Calculated properties

r2SCAN run on NbIr2 (I41/amd) finished: average volume per atom = 15 Å³ per atom
r²SCAN+rVV10 run on Ga₃N₂₀O₅₆Pd (010) surface (No. 5) (remark: perhaps lowered by a distortion) finished: surface energy γ = 0.2 J/m²
PBEsol+U+V run on spinel cobalt chromite, element: Co finished: average linear-response Hubbard U = 7.53 eV, average metal–ligand intersite Hubbard V from linear response = 1.14 eV, d-orbital contribution to the valence band maximum from PBEsol+U+V = 30 %
r2SCAN run on Heusler AlCo₂Nb finished: enthalpy of formation = -0.5 eV/atom
the study of doping limits (r²SCAN, against HSE06's band edges) run on HfN₂Zn (No. 33) finished: lowest Fermi level attainable by p-type doping, referenced to the VBM = 1.50 eV, n-type doping limit below the CBM = 0.95 eV
r²SCAN0 run on NaCa26O27 (Fm-3m) finished: average volume per atom = 14 Å³ per atom
r²SCANh run on Ge₇O₄₀Sr₂₄Ti (No. 44) finished: computed energy gap = 4.4 eV
DD-r²SCANH with spin-orbit coupling run on tantalum oxynitride (TaON) (No. 109) finished: computed energy gap = 2.9 eV; vs measured: TaON (P21/c): band gap = 2.5 eV (approximate value)
r²SCAN+rVV10 run on AlCuHg₂Te₄ (No. 121) finished: enthalpy of formation = -0.3 eV/atom
r²SCAN+U run on FeK₂Li₃O₄ (No. 14), neutral oxygen vacancy defect, O-rich conditions finished: formation enthalpy = 5.3 eV
r2SCAN run on Ca4Pd3Cu (Pmm2), interstitial B (remark: with the framework broken) finished: binding energy of a single interstitial B atom = -1.04 eV
r2SCAN run on NpRh₃Zn₂ (No. 164) finished: enthalpy of formation = -0.6 eV/atom
r²SCAN+rVV10 run on In₂SnTe (110) surface (No. 122) finished: valence band maximum below the vacuum level = 4.7 eV
r2SCAN run on Mg2HfTa3N6 (P63/mcm), (11-20) surface finished: work function = 3.4 eV
the study of a defect (r²SCAN+rVV10, against HSE06's band edges) run on AsGeSe (No. 52), nickel interstitial finished: E_f(defect) at E_F = (E_V + E_C)/2 for the most favorable chemical potentials = 1.60 eV, formation energy of the interstitial with the Fermi level at midgap, referenced to the pure element = 0.96 eV
r²SCAN+U+rVV10 run on B₂CrO₆Y (No. 148) finished: average volume per atom = 10 Å³ per atom
r²SCAN+rVV10 run on Cu₂SeSnTe₂ (011) surface (No. 44) finished: surface energy γ = 0.5 J/m²
band alignment in G0W0 (on r²SCAN's bands) run on Zn3V2O8 (Cmce), (130) surface (remark: about 0.3 eV less on a face of like energy) finished: quasiparticle ionisation energy (IE) from G_0W_0 = 9.31 eV, G0W0 electron affinity of the most stable surface = 4.60 eV
band alignment in G0W0 (on r²SCAN's bands) run on silicon diselenide (SiSe₂) (No. 122), (110) face, atoms: as cut finished: quasiparticle ionisation energy (IE) from G_0W_0 = 7.33 eV, EA (G0W0) = 3.43 eV
r²SCAN+rVV10 run on LaSb₃V (No. 57) finished: net magnetization = 0.0 μB per atom
HSE06 run on Ag2CuSbS4 (I-42m) finished: net magnetization = 0.0 μB per atom
DD-r²SCANH with spin-orbit coupling run on Ba2MgSi2O7 (P-421m) finished: computed energy gap = 8.2 eV; vs measured: Ba2MgSi2O7 (phase not stated): band gap = 7.44 eV (approximate, host of Eu-doped phosphor, photoluminescence excitation)
an optimally tuned hybrid with spin-orbit coupling run on Ag₃Cu₃P₂S₈ (No. 1) finished: computed energy gap = 2.6 eV; vs measured: Ag1.5Cu1.5PS4 (alloy, Pmn21): band gap = 2.37 eV (diffuse reflectance)
r2SCAN run on Si₂Ta₃Ti (111) surface (No. 42) finished: surface energy γ = 2.6 J/m²